How well do first-principles methods describe BaTiS3 (P63/mmc)?

Volume
- lab: 22.92 Å³/atom (diffraction)
- calculated, DFT (LDA): 21.07 Å³/atom
- calculated, PET-OMat-S (machine-learned potential): 23.38 Å³/atom
- calculated, DFT-PBEsol: 21.83 Å³/atom

Lattice constant c
- lab: 5.832 Å (2H-BaNiO3 type)
- lab: 5.829 Å (BaNiO3 type, hexagonal axes, may be orthorhombic)
- calculated, DFT-PBEsol: 5.722 Å

Band gap
- lab: 0.27 eV (lowest infrared absorption edge)
- calculated, DFT-PBEsol: 0.00 eV
- calculated, DFT (LDA): 0.00 eV
- calculated, r²SCAN+D3(BJ)-ATM: 0.00 eV
- calculated, HSE03: 0.16 eV
- calculated, DFT-r2SCAN: 0.00 eV
- calculated, DFT-PBE: 0.00 eV